{"formula": "InAlS₃", "sg": "#36", "xc": "GW (G0W0 from PBE)", "calculated electronic band gap [eV]": 3.11}
{"formula": "scheelite-type CaMoO₄", "sg": "#88", "xc": "HSE", "calculated electronic band gap [eV]": 5.05, "experimental value": "band gap 3.87 eV (powder, optical band gap)"}
{"formula": "BiSb₃P₄S₄", "sg": "#1", "xc": "GW (G0W0 from r2SCAN)", "calculated electronic band gap [eV]": 1.66}
{"formula": "Pd₂In", "sg": "#62", "case": "(001) slab, 12.4 Å slab", "xc": "HSE", "calculated electronic band gap [eV]": 0.00}
{"formula": "Ti₄TaFe₅", "sg": "#123", "case": "(110) slab, 8.3 Å slab", "xc": "r²SCAN", "remark": "doubtful", "calculated electronic band gap [eV]": 0.00}
{"formula": "BaSr3O4", "sg": "Amm2", "xc": "evGW0@r2SCAN", "calculated electronic band gap [eV]": 3.57}
{"formula": "HgZnS₂", "case": "(112̄0)-oriented film, ≈8-Å-thick layer, indices in the ordered crystal's lattice basis", "xc": "HSEsol", "calculated electronic band gap [eV]": 2.34}
{"formula": "CuInSe₂", "sg": "#5", "xc": "HSE06+D3(BJ)", "calculated electronic band gap [eV]": 0.95, "experimental value": "CuInSe2 (I-42d): band gap 1.0 eV"}